Computed values

[GGA-PBE] Zn4S2SeTe (Cm, #8): smallest interatomic separation = 2.356 angstrom
[GGA-PBEsol] In5AlAsNSb4 (Pm) (remark: doubtful: it includes the strain energy of another functional's geometry): formation energy = 0.02 eV per atom
[GGA-PBEsol] ZrSi2 (Cmcm), (001) surface, 9.1 Å film: electronic density of states near the Fermi level (within about 0.2 eV) = 0.323 states/eV per atom
[GGA-PBE] Ni2B (I4/mcm): a = 4.971 angstrom, length of lattice vector c = 4.273 angstrom, calculated density = 8.064 g cm⁻³, ⟨d_NN⟩ = 2.132 angstrom, average distance from Ni to its 15 nearest neighbors = 2.472 angstrom; vs experimental value: a = 4.991, c = 4.247 Å (C16), density 7.9 g/cm³ (CuAl2 type)
[HSE] rutile GeO2, (100) surface plane, 11.2 Å thick layer: calculated bandgap = 3.55 eV; vs experimental value: bulk GeO2 (rutile, P42/mnm): band gap 4.68 eV (10 K, optical absorption)
[r²SCAN] HfZr2TiN4 (P2/m, #10), neutral titanium antisite on the hafnium site (TiHf), supercell size: 32 atoms: electronic density of states near the Fermi level (within about 0.4 eV) = 0.374 states/eV per atom
[SevenNet-l3i5 (machine-learned potential)] BaSrSnTiO6 (Pmm2, #25): elastic-constant Debye temperature T_D = 512.6 K
[SCAN] Cd5S3Se2 (R3m, #160), (11-20) surface plane, 6.3 Å thick layer: E_vac − E_VBM = 6.01 eV
[TPSS] BaSe3 (P-421m), neutral Se vacancy (6-fold site), 32-atom cell, Se-rich (remark: doubtful: it includes the strain energy of another functional's geometry): formation energy E_f = 0.89 eV
[GGA-PBE] Mo4GaS8 (F-43m), (001) surface, 9.8 Å film: net magnetic moment μ = 0.06 μ_B/atom
[PET-OMAD-S (machine-learned potential)] YTi2Ga4 (I4/mmm, #139), neutral gallium monovacancy (VGa), relative to the pure elements, supercell of 28 atoms: formation energy E_f = 2.14 eV
[GGA-PBE] Cd2SeS (Pmn21, #31), (100) surface plane, 6.4 Å thick layer: surface energy γ = 0.33 J m⁻²